Calculated properties

According to r2SCAN, bixbyite In2O3 (-3% biaxial strain parallel to (001)) has a computed band gap of 1.70 eV. Experimentally, unstrained In2O3 (Ia-3) has a band gap of 2.7 eV.
According to WC, Zn5Ga (P-6m2, hexagonal) (uniaxial strain ∥ [1-100]: -3%) (remark: doubtful) has an energy relative to the unstrained cell of 5.403 meV/atom.
At the PBE level, SnSi2C3 (I-4m2, tetragonal) shows a computed band gap of 1.15 eV.
At the r2SCAN level, Li2AgP (P6_3/mmc, hexagonal) (pressure: 1.5 GPa) shows a density of states within about 0.2 eV of the Fermi level of 0.060 states/eV per atom.
At the TPSS level, B1 InN (remark: without LO-TO splitting) shows a highest zone-center phonon of 289 cm-1. In experiments on InN (F-43m), the highest zone-centre phonon is 457 cm⁻¹ (film, Raman scattering).
According to HSE06@PBE, HfSn3O8 (P-42m, tetragonal) has a computed smallest direct gap of 3.389 eV.
According to PBEsol, ordered Sc0.5In0.5N (P3m1, trigonal) has an elastic constant C33 of 369.6 GPa and an elastic constant C44 of 96.94 GPa.
According to PET-OMAD-S (machine-learned potential), Ta2WTiSi4 (Pmm2) has a formation energy of -0.36 eV/atom.
According to PBE, TiS (F-43m, cubic) has a volume of 20.4 Å³/atom. In experiments on TiS (R-3m), the volume is 14.86 Å³/atom (diffraction).
According to PBE, ordered Sr0.5Ca0.5TiO3 (P4/mmm, tetragonal) (remark: doubtful) has a hole mass (harmonic mean over directions) of 1.169 m_e.
At the MEAM (force field) level, CrFe2CoNi8 (P4/mmm, tetragonal) shows a shear modulus (Hill average) of 84.32 GPa, a Young's modulus (Hill average) of 219.9 GPa, an elastic constant C11 of 266.2 GPa, an elastic constant C12 of 142.3 GPa, an elastic constant C13 of 149.9 GPa and an elastic constant C33 of 266.1 GPa.
At the GW (G0W0 from PBE) level, La2SSe2 (P-6m2, hexagonal) shows a computed band gap of 1.99 eV.
According to LDA, Ti2TaNbCo8 (P3m1) (remark: doubtful: it includes the strain energy of another functional's geometry) has a formation energy of -0.31 eV/atom.
At the GW (G0W0 from PBE) level, alpha-quartz SiO2 (P3221) (+2.4% uniaxial strain along [0001]) shows a computed smallest direct gap of 9.141 eV. In the lab, unstrained SiO2 (P42/mnm) shows an optical gap of 8.75 eV (single crystal, 290 K, optical absorption threshold).
At the PET-MAD-S 1.6 (machine-learned potential) level, ScInAlN3 (P3m1, trigonal) (remark: without LO-TO splitting) shows a highest zone-center phonon of 714 cm-1.
At the r2SCAN level, CdMnS2 (I-42d, tetragonal) shows a largest spin moment on one atom of 4.279 μB.
At the r2SCAN level, ordered Sc0.25Ga0.5Al0.25N (P3m1, trigonal) (ε_biax = +3.6% in the (0001) plane, all other strains zero) shows an electron effective mass of 0.21 m_e.
According to PET-OMat-S (machine-learned potential), Ti3Mo3Cu7 (R3m) has a volume of 13.7 Å³/atom.
According to PET-OMAD-S (machine-learned potential), SbNbSe4 (Cmmm, orthorhombic) (remark: without LO-TO splitting) has a highest zone-center phonon of 225 cm-1.
According to WC, Na3Sb (Pmm2, orthorhombic) (with the lattice vectors of Ag3Sb) (remark: doubtful) has a density of states within about 0.2 eV of the Fermi level of 0.257 states/eV per atom.
According to WC, Au (Fm-3m, cubic) has a bulk modulus of 175 GPa. In the lab, it shows a bulk modulus of 173 GPa (fcc, 293 K, adiabatic, from elastic moduli).
According to PET-OMat-S (machine-learned potential), ordered KCl0.6Br0.4 (Immm, orthorhombic) has a formation energy of -2.01 eV/atom.
According to PET-OMat-S (machine-learned potential), ordered PtGe0.5Si0.5 (Pmma, orthorhombic) has a volume of 15.8 Å³/atom.
At the rev-vdW-DF2 level, h-BN (P63/mmc) (+1.12% shear strain between [11-20] and [1-100]) (remark: doubtful) shows a hole mass (harmonic mean over directions) of 0.948 m_e.